Simulation summary

ZrHfBaCaO6 (Pm)
functional: HSE06@PBE
calculated band gap Eg: 5.4 eV

HgPbSeTe (P3m1)
functional: HSE06
remark: doubtful: the gap is so narrow that the bands may be crossed or inverted
calculated band gap Eg: 0.1 eV

Nb2Ti3N5 (R-3m), +1.6% biaxial strain in the (10-10) plane
functional: PBE
calculated band gap Eg: 0.0 eV

Li2SbNbO6 (R-3), -0.75% uniaxial strain along [0001]
functional: HSE06@PBE
calculated band gap Eg: 4.8 eV

AlGaInAs3 (Cm), +1% uniaxial strain along [001], other dimensions held
functional: HSE06@PBE
calculated band gap Eg: 1.2 eV

ZrS2, sheet
functional: PBEsol
calculated band gap Eg: 1.0 eV

SnCs4O4 (C2/c)
functional: HSE06@PBE
calculated band gap Eg: 3.8 eV

MgGeN2 (P3m1), on the lattice of MgSiN2
functional: PBE
calculated band gap Eg: 0.6 eV
expt.: MgGeN2 (Pna21): band gap 4.28 eV (film, optical transmittance)

PbSb (P4/mmm)
functional: r²SCAN+rVV10
calculated band gap Eg: 0.0 eV
expt.: PbSb (phase not stated): band gap 0 eV (a metal, no gap)

hexagonal GaInO3
functional: HSE06
calculated band gap Eg: 3.3 eV
expt.: GaInO3 (β-Ga2O3 type, C2/m): band gap 3.3 eV (approximate)

MoWTaN3 (R3), -0.75% biaxial strain in the (0001) plane
functional: optB88-vdW
calculated band gap Eg: 0.0 eV

PbTiO3 (P4mm), +3.6% biaxial strain in the (001) plane, other dimensions held
functional: GW (G0W0@PBE)
calculated band gap Eg: 3.2 eV

2H-WS2, +1.5% biaxial strain in the (0001) plane
functional: LDA (VWN)
calculated band gap Eg: 0.8 eV
expt.: unstrained WS2 (P63/mmc): band gap 1.4 eV (bulk, indirect)

InGa4AlSb6 (P3m1)
functional: r²SCANh
calculated band gap Eg: 0.6 eV

Hf3S4Se2 (P-3m1), -1% biaxial strain in the (0001) plane
functional: HSE06
remark: doubtful: the step to a band edge, which was taken from another method's bands, may not hold here
calculated band gap Eg: 0.6 eV

VHfS4 (P-3m1)
functional: HSE06
calculated band gap Eg: 0.0 eV

ZrHf2O6 (I4/mmm), at 12 GPa
functional: TASK
calculated band gap Eg: 4.8 eV

zinc-blende AlP (F-43m), +2.4% biaxial strain in the (110) plane, other dimensions held
functional: HSE06
calculated band gap Eg: 2.3 eV
expt.: unstrained AlP (F-43m): band gap 2.45 eV (300 K)

SnTiSr2O6 (I4/m)
functional: B3LYP
calculated band gap Eg: 4.7 eV

WMoSe3Te (P3m1), -1.6% uniaxial strain along [0001]
functional: HSE06
calculated band gap Eg: 1.0 eV

ZnMg3O4 (Pm-3m)
functional: LDA
calculated band gap Eg: 2.1 eV

GeSiO4 (P21), +1.6% biaxial strain in the (001) plane, other dimensions held
functional: HSE06@PBE
calculated band gap Eg: 6.1 eV

ZrGeO4 (R-3m)
functional: HSE06@PBE
calculated band gap Eg: 6.3 eV

ε-FeSi (P213), +0.8% biaxial strain in the (001) plane
functional: GLLB-SC
calculated band gap Eg: 0.3 eV
expt.: unstrained FeSi (cubic, P213): band gap 0.06 eV (approximate, below 100 K; gap closes at higher temperature)

Al2ZnSe4 (C2)
functional: HSEsol
calculated band gap Eg: 3.0 eV
expt.: Al2ZnSe4 (phase not stated): band gap 3.68 eV (single crystal, 10 K, direct, A exciton series limit, E||c, excitonic reflection spectra)

CuVSSe (Pmm2)
functional: LDA
calculated band gap Eg: 0.0 eV

AgZrGe (I4/mmm), +0.5% uniaxial strain along [110]
functional: PBEsol
calculated band gap Eg: 0.0 eV

orthorhombic MgSiN2 (Pna21)
functional: PBEsol
calculated band gap Eg: 4.1 eV
expt.: band gap 5.6 eV (X-ray emission and absorption)

CsRbSn2Br6 (P4/mmm)
functional: HSE06
calculated band gap Eg: 1.2 eV

Ca2MgPbGe2 (P-4m2)
functional: PBE
calculated band gap Eg: 0.0 eV

W3TaS8 (Cm), +1% biaxial strain in the (100) plane
functional: LDA
calculated band gap Eg: 0.0 eV

TiBaO3 (Pm-3m), on the lattice of SrTiO3
functional: GW (G0W0@PBE)
calculated band gap Eg: 3.3 eV
expt.: unstrained TiBaO3 (Pm-3m): band gap 3.41 eV (thermal gap from high-temperature equilibrium conductivity (above 600 C), conductivity minimum vs PO2)